In6P5As in Pm, Se substituting for As, 1 in 4 by HSE06 → computed max. energy gap near EF 1.085 eV, computed energy gap between occupied and unoccupied states 0.000 eV
hexagonal delafossite ScCuO2, Ce at the Sc position, site fraction 1/8 by HISS (remark: doubtful) → computed max. energy gap near EF 3.295 eV; vs observed: undoped ScCuO2 (phase not stated): optical gap 3.3 eV
Sn2PtS5Se, free-standing 2D crystal by HSE06 → computed max. energy gap near EF 2.397 eV, computed energy gap between occupied and unoccupied states 2.397 eV
CsBiNb2O7 in Pmc21, neutral O interstitial, 44-atom cell by GGA-PBEsol → computed max. energy gap near EF 2.152 eV, computed energy gap between occupied and unoccupied states 2.152 eV
SrCaSn2Te4 in P2/m, neutral Sn-on-Te antisite defect (next to 2 Ca, 3 Sn and 1 Sr), calculated in a cell of 32 atoms by HSE06 (remark: doubtful: the moment doesn't fit the electron count, so bands are partly filled on this k-mesh) → computed max. energy gap near EF 1.131 eV, computed energy gap between occupied and unoccupied states 0.000 eV, total spin moment per cell 1 μB, largest local spin magnetic moment μ_spin 0.256 μB
rhombohedral Bi2Te3 in R-3m by DD-r²SCANH → computed max. energy gap near EF 0.901 eV, computed energy gap between occupied and unoccupied states 0.901 eV; vs observed: band gap 0.14 eV (298 K, indirect)
Ba4NiSbO8 in P2/m, Lu substituting for Ba (site 2 of 2), 1 in 8 by CAM-B3LYP → computed max. energy gap near EF 2.877 eV, computed energy gap between occupied and unoccupied states 0.000 eV, total spin moment per cell 3 μB, largest local spin magnetic moment μ_spin 1.513 μB
GaAl2AsSb2 in I-4m2, Sn at the Ga position, site fraction 1/5 by r²SCAN → computed max. energy gap near EF 0.681 eV, computed energy gap between occupied and unoccupied states 0.000 eV
LiNbO3-type zinc metagermanate, Hg at the Zn position, site fraction 1/14 by HSE06 → computed max. energy gap near EF 3.483 eV, computed energy gap between occupied and unoccupied states 3.483 eV
LiH2SeI in Pmma, neutral missing Li atom, calculated in a cell of 40 atoms by HSE06 → computed max. energy gap near EF 4.383 eV, computed energy gap between occupied and unoccupied states 0.000 eV
Zn8S5SeTe2 in P3m1 by GGA-PBEsol → computed max. energy gap near EF 0.211 eV, computed energy gap between occupied and unoccupied states 0.211 eV
ScSb5Se6Te3, free-standing 2D crystal by r²SCAN → computed max. energy gap near EF 1.074 eV, computed energy gap between occupied and unoccupied states 1.074 eV
Mg2BiVO6 in Cmcm by vdW-DF-cx → computed max. energy gap near EF 3.168 eV, computed energy gap between occupied and unoccupied states 3.168 eV
Cd5ZnSe5Te in P3, Cl at the Se position (site 2 of 3), site fraction 1/15 by r²SCAN → computed max. energy gap near EF 1.097 eV, computed energy gap between occupied and unoccupied states 0.000 eV
Mg5Ni3O8 in R-3m by DD-PBE0 → computed max. energy gap near EF 4.868 eV, computed energy gap between occupied and unoccupied states 4.868 eV, largest local spin magnetic moment μ_spin 1.676 μB
CuAu-ordered CuInS2 in P-4m2, Fe substituting for Cu, 1 in 8 by HSE06 → computed max. energy gap near EF 0.669 eV, computed energy gap between occupied and unoccupied states 0.199 eV, total spin moment per cell 3 μB, largest local spin magnetic moment μ_spin 2.829 μB; vs observed: undoped CuInS2 (I-42d): band gap 1.56 eV (powder, optical transmission)
RbTlS2O8 in R32, vanadium at the S position, site fraction 1/8 by HSE06 (remark: doubtful: the run may have ended in a false, metastable or unconverged electronic or spin state) → computed max. energy gap near EF 3.549 eV, computed energy gap between occupied and unoccupied states 0.000 eV, largest local spin magnetic moment μ_spin 0.352 μB
Sn11PbSi2O16 in Pmm2 by r²SCAN → computed max. energy gap near EF 1.624 eV, computed energy gap between occupied and unoccupied states 1.624 eV
B4N3P in Amm2, neutral P-on-B antisite defect (next to 2 N), calculated in a cell of 64 atoms by r²SCAN → computed max. energy gap near EF 0.679 eV, computed energy gap between occupied and unoccupied states 0.679 eV
Ba4SrTe5 in Fmmm by HSE06 → computed max. energy gap near EF 2.320 eV, computed energy gap between occupied and unoccupied states 2.320 eV
ordered GaP0.625As0.375 in P1, S at the As position (site 3 of 3), site fraction 1/6 by GGA-PBEsol → computed max. energy gap near EF 1.024 eV, computed energy gap between occupied and unoccupied states 0.000 eV
GaAl4B3P8 in Cm by HSE06 → computed max. energy gap near EF 1.494 eV, computed energy gap between occupied and unoccupied states 1.494 eV
tetragonal SiS2 in I-42d, Nb substituting for Si, 1 in 8 by HSE06 → computed max. energy gap near EF 1.770 eV, computed energy gap between occupied and unoccupied states 1.770 eV, total spin moment per cell 1 μB, largest local spin magnetic moment μ_spin 0.625 μB
Cd2SnSi2O8 in C2/m by r²SCAN+rVV10 → computed max. energy gap near EF 1.655 eV, computed energy gap between occupied and unoccupied states 1.655 eV